At the PBE level, WCr22C6 (No. 225) shows a formation enthalpy of 0.0 eV atom⁻¹.
According to PBEsol, HfGe2SiO8 (No. 5) has a crystal density of 3.914 g cm⁻³, an average distance from each atom to its closest neighbor of 1.711 Å, an a of 7.428 Å, a unit-cell parameter b of 7.380 Å, a c-axis lattice parameter of 7.428 Å and a conventional-cell β of 90.42 degrees.
At the SevenNet-0 (machine-learned potential) level, InGaS3 (P63/mmc) shows a lowest optical phonon frequency at Γ (imaginary shown as negative) of -81.90 cm-1.
According to PBE, In2AlN3 (No. 36) (at 5 GPa) has a distance from indium to the furthest atom in its first coordination sphere of 2.188 Å and a dilatation ΔV/V of -3.194 %.
According to WC, In3AlP2As2 (No. 38) (ordering with Amm2 symmetry, 42% of pairs unlike) has a calculated band gap E_g of 0.5 eV.
According to rev-vdW-DF2, Pt3S2Se4 (C2/m) (-0.8% uniaxial strain along [010]) has a mean atomic volume of 20 Å³/atom.
According to PBEsol, LuMn4Al8 (I4/mmm) has a formation enthalpy of -0.4 eV atom⁻¹.
At the WC level, Nb4C3Si MAX phase shows a near-Fermi-level density of states (DOS, window half-width ≈ 0.4 eV) of 0.434 states/eV per atom.
At the LDA level, Cr2AlBi (No. 4) shows a magnetic moment per atom of 0.4 μB per atom.
At the r2SCAN level, LaPd2Sb2 (No. 129) shows a mean atomic volume of 23 Å³/atom.
According to PBE, rock salt cadmium sulfide (No. 225) has a calculated E_g^dir of 1.986 eV. Experimentally, CdS (P63mc) has a band gap of 2.4 eV (295 K).
According to PBEsol, BaCaTiO4 (No. 107) has a crystal density of 4.958 g cm⁻³, an average distance from each atom to its closest neighbor of 2.119 Å, an a of 3.908 Å, a c-axis lattice parameter of 12.69 Å and a ⟨d_NN⟩ (Ca site, 9-fold coordination) of 2.653 Å.
According to r2SCAN, GeZrCSn (No. 156) (remark: doubtful: it includes the strain energy of another functional's geometry) has a formation enthalpy of 0.4 eV atom⁻¹.
At the LDA level, Sn2SbI (P-6m2) (remark: doubtful: differences from other cells or methods may come from unequal k-meshes, smearings or other settings) shows a C44 of 26.20 GPa.
According to PET-OMat-S (machine-learned potential), ordered Sn0.3Ge0.7 (No. 160) has a Hill-averaged shear modulus G_H of 26.95 GPa, a Young's modulus E in the Hill approximation of 67.82 GPa, a C11 of 83.42 GPa, a C12 of 27.28 GPa, a C13 of 26.01 GPa and a C33 of 95.97 GPa.
According to SevenNet-0 (machine-learned potential), LiNbO3-type ZnTiO3 (R3c) has a mean atomic volume of 11 Å³/atom.
According to PBE, cadmium metastannate (No. 12) (under uniaxial strain of +2.4% in the [010] direction) has a mean atomic volume of 15 Å³/atom.
According to PBEsol, Au4InBi (No. 146) has a mean atomic volume of 20 Å³/atom.
At the r2SCANh level, BaCaTi2O6 (No. 123) (under uniaxial strain of -1% in the [001] direction) shows a calculated E_g^dir of 3.176 eV.
According to PBEsol, LaYSc2O6 (No. 123) (in the LaYGa2O6 lattice) has an average distance from each atom to its closest neighbor of 2.070 Å and a ⟨d_NN⟩ (Sc site, 6-fold coordination) of 1.914 Å.
At the PBEsol level, HfZrN2O (No. 8) ((010) plane strained biaxially by +1.5%) shows a calculated E_g^dir of 1.964 eV.
According to r2SCAN, a sheet of PbSn3O4 (remark: doubtful) has a CBM depth below vacuum of 1.8 eV.
At the r2SCAN level, tantalum pentoxide (No. 65) ((001) plane strained biaxially by +0.75%) shows a mean atomic volume of 14 Å³/atom. In the lab, unstrained Ta2O5 (Pmmm) shows a volume of 12.73 Å³/atom (diffraction).
According to LDA, h-boron nitride (No. 194) has a mean atomic volume of 9 Å³/atom. In the lab, it shows a volume of 9.04 Å³/atom (diffraction).